Computed values

In experiments on Rb(H2SeO3)(HSeO3) (P212121), a = 5.899, b = 6.243, c = 17.909 Å (diffraction, on the paper's own axes). With r2SCAN+D4, we obtain for Rb(H2SeO3)(HSeO3) [P212121] a lattice constant a of 5.902 Å, a lattice constant b of 6.183 Å and a lattice constant c of 17.728 Å. When SrCrO4 (P21/c) is measured, the optical gap is 2.45 eV (taken as an indirect gap, at an unstated temperature, by optical absorption, on a single crystal). With CAM-B3LYP, we obtain for SrCrO4 [P21/c] (on the r2SCAN structure) a calculated band gap of 7.46 eV. Experimentally, Y3Al5O12 (Ia-3d) has a volume of 10.82 Å³/atom (296 K, diffraction). With DFT (LDA), we obtain for YAG (Y3Al5O12) [Ia-3d] a volume of 10.5 Å³ per atom. With r2SCAN0, we obtain for monoclinic ZnB12O14(OH)10 [P21/c] a calculated least direct gap of 9.04 eV. Calculations on hcp Tc [P63/mmc] with SCAN yield an elastic constant C33 of 587 GPa, an elastic constant C44 of 105 GPa and an elastic constant C66 of 134 GPa. Measurements on NaI (Fm-3m) find a static permittivity of 7.28 (298 K). With RPBE, we obtain for B1 NaI a static dielectric constant of 10.2. Measurements on TiBr4 (Pa-3) find a = 11.272 Å (cubic). With DFT-r2SCAN, we obtain for cubic TiBr4 [Pa-3] a lattice constant a of 11.478 Å. Measurements on ZnSiAs2 (I-42d) find an electronic permittivity of 10.308 (in the basal plane). Calculations on chalcopyrite ZnSiAs2 [I-42d] with DFT-r2SCAN yield an electronic permittivity of 10.9.